First-principles data

At the r2SCAN+rVV10 with HSE06 band edges level, the SiO2(001) [P4_12_12]/tetragonal SnO2(100) heterojunction shows a valence offset (film less substrate) of 0.0324 eV and a conduction offset (film less substrate) of 4.74 eV.

At the r2SCAN+rVV10 level, the cubic NaCl(110)/tetragonal RbAgO(100) interface, fit 2 shows a work of separation of 0.472 J/m², a shortest distance across of 2.21 Å and an interface dipole of 1.39 eV.

According to r2SCAN meta-GGA, hexagonal Zr-Al compound ZrAl3 [P6_3/mmc] has a volume of 17.2 Å³ per atom. In experiments on ZrAl3 (I4/mmm), the volume is 17.34 Å³/atom (diffraction).

At the r2SCAN+rVV10 level, Fd-3m Si(110) on Fm-3m K2Se(110) shows a work of separation of 0.807 J/m², a shortest distance across of 2.34 Å and an interface dipole of 2.85 eV.

At the BEEF-vdW against the same mixture relaxed again level, orthorhombic dysprosium technetium boride DyTcB2 [Pnma] (compare: mixture) shows an energy in BEEF-vdW above the mixture of its competing phases of -31 meV per atom.

At the r2SCAN meta-GGA level, orthorhombic PbGe15O32(310) surface [Cmmm] (remark: may be polar) shows a surface energy of 1.29 J/m².

At the r2SCAN+rVV10 level, Fm-3m SrO(100) on R-3m CaCN2(01-12) shows a work of separation of 0.842 J/m², a shortest distance across of 2.46 Å and an interface dipole of -1.15 eV.

According to r2SCAN+rVV10, the cubic NaF(100)/SiC(110) [F-43m] interface has a work of separation of 0.730 J/m², a shortest distance across of 1.70 Å and an interface dipole of -2.29 eV.

According to r2SCAN+rVV10, the cubic LiBr(100)/cubic SrN2O6(100) interface has a work of separation of 0.252 J/m², a shortest distance across of 2.03 Å and an interface dipole of -0.294 eV.

At the r2SCAN+rVV10 level, the cubic LiCl(100)/monoclinic HfSe3(001) interface shows a work of separation of 0.274 J/m², a shortest distance across of 3.19 Å and an interface dipole of 0.221 eV.

At the r2SCAN+rVV10 level, the cubic CaF2(110)/orthorhombic InGaN2(100) [wurtzite (11-20)] interface shows a work of separation of 0.858 J/m², a shortest distance across of 1.93 Å and an interface dipole of -2.51 eV.

According to r2SCAN+rVV10, the hexagonal AlN(0001)A/orthorhombic CaSc2O4(100) interface, fit 2 has a work of separation of 1.95 J/m², a shortest distance across of 1.80 Å and an interface dipole of 1.06 eV.

According to r2SCAN+rVV10 with HSE06 band edges, the cubic Li2Te(110)/cubic Mg2Ge(110) heterojunction, fit 3 has a valence offset (film less substrate) of -1.71 eV and a conduction offset (film less substrate) of 0.785 eV.

At the r2SCAN+rVV10 level, the hexagonal WSe2(0001)/rhombohedral Sb2Te3(0001) interface shows a work of separation of 0.278 J/m², a shortest distance across of 3.65 Å and an interface dipole of -0.0135 eV.

According to r2SCAN+rVV10, Ag(111) on HfSiO4(100) (zircon structure) (remark: this method failed a lab check: a work of adhesion's change between two substrates) has a work of separation of 0.670 J/m², a work of adhesion (at most twice the metal's surface energy) of 0.670 J/m² and a contact angle of 117 degrees.

According to r2SCAN+rVV10, the cubic BaF2(111)/orthorhombic SiS2(100) interface has a work of separation of 0.148 J/m², a shortest distance across of 3.12 Å and an interface dipole of 0.127 eV.

At the r2SCAN+rVV10 level, the hexagonal Ti(10-11)/cubic MgS(100) interface, fit 2 shows a shortest distance across of 2.58 Å and an interface dipole of 1.92 eV.

At the r2SCAN+rVV10 level, I41/amd TiO2(101) on P-3m1 HfSe2(0001) shows a work of separation of 0.286 J/m², a shortest distance across of 2.87 Å and an interface dipole of 0.128 eV.

According to r2SCAN+rVV10 with HSE06 band edges, tetragonal Ba2OTe(001) contacted by cubic TiRe(100) (remark: this method failed a lab check: a barrier's change between two metals on one substrate) has an electron barrier of 0.313 eV and a hole barrier of 2.10 eV.

At the r2SCAN+rVV10 level, the cubic Ag(111)/cubic ScAl3(111) interface shows a work of separation of 2.44 J/m², a shortest distance across of 2.74 Å and a contact potential of 0.108 eV.

At the r2SCAN+rVV10 with HSE06 band edges level, Hf(0001)/HfO2(001) (baddeleyite type) shows an electron barrier of 1.15 eV. When Hf on HfO2 is measured, the Schottky barrier for electrons is 2.15 eV (passive or anodic film on its parent metal, in electrolyte, internal photoemission).

According to r2SCAN+rVV10 with HSE06 band edges, Fm-3m NaCl(100) on R-3m KBiS2(10-11) has a valence offset (film less substrate) of -2.76 eV and a conduction offset (film less substrate) of 2.24 eV.

At the r2SCAN+rVV10 level, the hexagonal GaS(0001)/orthorhombic CrSBr(001) interface shows a work of separation of 0.177 J/m², a shortest distance across of 3.60 Å and an interface dipole of -0.00117 eV.

According to r2SCAN+rVV10 with HSE06 band edges, the cubic CdS(110)/cubic CuI(110) heterojunction has a valence offset (film less substrate) of -1.18 eV and a conduction offset (film less substrate) of -1.62 eV.

According to r2SCAN+rVV10 with HSE06 band edges, the TiO2(112) [I4_1/amd]/tetragonal BaO2(001) heterojunction has a valence offset (film less substrate) of -2.42 eV and a conduction offset (film less substrate) of -2.69 eV.

At the r2SCAN+rVV10 with HSE06 band edges level, the rhombohedral MnTiO3(0001)/cubic CdTe(111)B heterojunction shows a valence offset (film less substrate) of -0.807 eV and a conduction offset (film less substrate) of 1.26 eV.

According to r2SCAN+rVV10 with HSE06 band edges, cubic SrS(100) contacted by orthorhombic FeAl3Si2(001) (remark: this method failed a lab check: a barrier's change between two metals on one substrate) has an electron barrier of 0.516 eV and a hole barrier of 2.90 eV.

At the r2SCAN meta-GGA level, trigonal ZnCr4Se3S(10-12) surface [P-31m] shows a surface energy of 0.58 J/m².

According to HSE06 + SOC, the GaSb0.4375As0.5625/Al0.4375In0.5625P heterojunction (substrate: GaAs(001)) has an electron barrier from the first layer into the second of 0.0488 eV, a hole barrier from the first layer into the second of 1.29 eV, a computed first layer's gap of 0.866 eV and a computed second layer's gap of 2.20 eV.

At the r2SCAN+rVV10 level, Fm-3m Cu(111) on Pm-3m MgAu(111) shows a work of separation of 2.38 J/m², a shortest distance across of 2.49 Å and a contact potential of 0.497 eV.

At the r2SCAN+rVV10 with HSE06 band edges level, I41/amd YSi2(001) on F-43m ZnS(110) (remark: this method failed a lab check: a barrier's change between two metals on one substrate) shows an electron barrier of 1.61 eV and a hole barrier of 1.79 eV.

According to r2SCAN meta-GGA, cubic hafnium titanium iron antimonide HfTi3Fe4Sb4 [P-43m] (partner: Cu(111), face: (1 1 1)) has a work of adhesion to Cu(111) by r2SCAN of 2.92 J/m².